{"formula": "CuCrO2", "sg": "No. 166", "xc": "r2SCAN+U+rVV10", "ρ [g/cm3]": 5.66, "E_hull (compound itself excluded from the hull) [meV/atom]": -59}
{"formula": "Pr2CuS", "sg": "Pnma", "case": "no spin", "xc": "r²SCAN", "ρ [g/cm3]": 6.29, "DOS(E_F) [per eV per atom]": 0.49}
{"formula": "Eu2Co2I", "sg": "No. 194", "xc": "r²SCAN", "G [GPa]": 27, "modulus of elasticity [GPa]": 67}
{"formula": "Zr3ZnN", "sg": "Cmcm", "case": "(001) surface", "xc": "r²SCAN", "surface energy γ [J/m^2]": 1.98}
{"formula": "Y2Cr2O7 pyrochlore", "xc": "r2SCAN+U", "wavenumber of the lowest optical phonon at the Γ point [cm-1]": 30}
{"formula": "YPd2Si2", "sg": "I4/mmm", "case": "(114) surface", "xc": "r2SCAN+rVV10", "surface energy γ [J/m^2]": 1.76}
{"formula": "Rh2Bi3", "sg": "No. 194", "xc": "r²SCAN", "enthalpy of formation [eV/atom]": -0.11}
{"formula": "AlB2-type VB2", "sg": "No. 191", "case": "(10-11) surface plane", "xc": "r²SCAN", "r²SCAN ΔE_ads(O) [eV]": -1.281}
{"formula": "Rb2Ga2B2P4O16(OH)2", "sg": "P1", "xc": "r²SCAN", "G [GPa]": 44, "modulus of elasticity [GPa]": 112}
{"formula": "MnCo2Ga4", "sg": "No. 166", "case": "neutral missing Mn atom, Mn-rich growth conditions", "xc": "r²SCAN", "E_form [eV]": 1.02}
{"formula": "ScV2Ga4", "sg": "No. 139", "case": "(101) surface plane", "xc": "RPBE", "DFT-RPBE CO adsorption energy [eV]": -1.242}
{"formula": "LiCa8Mn15Sb16", "sg": "Cm", "xc": "r2SCAN+rVV10", "maximum local magnetic moment [μB]": 4.25, "J_s [T]": 0.05, "absolute spin polarisation at the Fermi level [%]": 6, "FM stabilisation energy against the most favourable competing order [meV per magnetic atom]": -212}
{"formula": "Zn3BeTe4", "sg": "P-43m", "xc": "r2SCAN+rVV10", "ρ [g/cm3]": 5.58, "E_hull (compound itself excluded from the hull) [meV/atom]": 12, "atomization energy per atom [eV/atom]": 2.87}
{"formula": "CuGe12Si16Sb3", "sg": "No. 1", "xc": "HSE", "calculated E_g (direct) [eV]": 0.91, "calculated band gap including spin-orbit coupling [eV]": 0.54}
{"formula": "YHgCd2", "sg": "Cmcm", "case": "(010) surface", "xc": "r²SCAN", "surface energy γ [J/m^2]": 0.73}
{"formula": "MgTa2N3", "sg": "No. 193", "xc": "DFT-LDA", "ρ [g/cm3]": 11.98, "E_hull (compound itself excluded from the hull) [meV/atom]": -100, "DOS(E_F) [per eV per atom]": 0.01}
{"formula": "MgAl2S4", "sg": "Pnma", "expt.": "volume = 19.10 Å³/atom (diffraction)", "xc": "r2SCAN+rVV10", "average volume per atom [Å³ per atom]": 18.9}
{"formula": "Ba2P2TeO9", "sg": "No. 2", "xc": "HSE", "calculated bandgap energy [eV]": 5.16}
{"formula": "Ge2Te3", "sg": "P-31m", "xc": "r2SCAN+rVV10", "enthalpy of formation [eV/atom]": -0.02}
{"formula": "Pb15CoS48", "sg": "No. 8", "xc": "r2SCAN+rVV10", "net magnetization [μB/atom]": 0.00}
{"formula": "Al4Sb3As", "sg": "No. 215", "xc": "r2SCAN+rVV10", "average volume per atom [Å³ per atom]": 27.5}
{"formula": "Y3HfO6", "sg": "No. 11", "xc": "r²SCAN", "ρ [g/cm3]": 6.86, "E_hull (compound itself excluded from the hull) [meV/atom]": 194, "atomization energy per atom [eV/atom]": 7.16}
{"formula": "Ca2CrNbO6", "sg": "No. 14", "case": "(001) surface plane", "xc": "r2SCAN+U", "ΔE_H* (anion site) [eV]": -0.21}
{"formula": "ZrRhZn", "sg": "Cmcm", "xc": "r²SCAN", "net magnetization [μB/atom]": 0.00}
{"formula": "Mg14CdZnO16", "sg": "P4/mmm", "xc": "the study of doping limits (r2SCAN, against HSE06's band edges)", "n-type pinning energy below the CBM [eV]": 1.88, "p-type doping limit above the VBM [eV]": -0.19}
{"formula": "cadmoselite (CdSe)", "expt.": "band gap = 1.74 eV (300 K)", "xc": "G0W0@r2SCAN", "calculated G0W0 band gap [eV]": 1.78}
{"formula": "Dy2MgSe4", "sg": "Fd-3m", "xc": "the free ion's multiplets", "theoretical free-ion effective moment per f ion at 300 K [μB]": 10.6}
{"formula": "Bi7PdSb24S48", "sg": "No. 1", "xc": "r2SCAN+rVV10", "remark": "with spin-orbit coupling", "E_hull (compound itself excluded from the hull) [meV/atom]": 41}
{"formula": "SrGa4O7", "sg": "C2/c", "case": "interstitial H", "xc": "r²SCAN", "excess volume of the cell with one added H atom over the pristine cell [Å3]": 9.0, "net spin moment change of the simulation cell after inserting one hydrogen atom [μB]": 0.00}
{"formula": "Pt5Ge2", "sg": "No. 15", "xc": "GGA-PBEsol", "net magnetization [μB/atom]": 0.00}
{"formula": "L10 FePd", "case": "(110) surface plane", "xc": "r²SCAN", "surface energy γ [J/m^2]": 1.95}
{"formula": "ilmenite CdTiO3", "case": "(0001) surface plane", "xc": "band alignment (HSE06, as a correction to r2SCAN+rVV10)", "remark": "about 1.0 eV less on a face of like energy", "HSE06 conduction band offset relative to CdTe for the most stable surface [eV]": 2.18}